Calculated properties

[LDA] calcium aluminum tantalum oxide (Ca2AlTaO6) [#225]: orientationally averaged effective hole mass (harmonic average) = 1.095 m0
[PBEsol+D3] Cu2SiS3 [Imm2], -0.75% biaxial strain in the (010) plane: volume = 17 Å³/atom
[GGA-PBEsol] barium lead strontium oxide (Ba2PbSrO4) [#123]: K_0 = 86 GPa
[GFN1-xTB (tight binding)] ordered AlAs0.8Sb0.2 [#82]: volume = 22 Å³/atom
[evGW0@PBEsol] scandium indium nitride (Sc2InN3) [#139]: calculated band gap = 1.7 eV
[r²SCAN] Er-Ni-Al compound Er2Ni2Al [#71]: formation energy = -0.6 eV/atom
[GGA-PBEsol] ordered K0.5Na0.5SnCl3 [#146] (remark: without LO-TO splitting): highest optical phonon frequency at Γ = 241 cm⁻¹
[BLYP] bcc V, +1.5% uniaxial strain parallel to [111]: volume = 14 Å³/atom; vs experiment: unstrained V (Im-3m): volume 13.86 Å³/atom (diffraction)